Simulation summary

r2SCAN meta-GGA gives tetragonal ZnMn2As2 (P4_2/nmc) a volume of 20.1 Å³/atom. When ZnMn2As2 (P-3m1) is measured, the volume is 19.13 Å³/atom (diffraction).
r2SCAN meta-GGA predicts that a (010)-oriented surface of orthorhombic RuSr2O5 (Pnma) (remark: may be polar) has a surface formation energy of 0.73 J/m2.
r2SCAN+U predicts that rhombohedral Tc3Mo4TaLi7O24 (R3) has an E_f of -2.13 eV/atom.
r2SCAN+rVV10 predicts that GeNb2O7 (P21/c) has a total magnetic moment per atom of 0.00 μ_B/atom.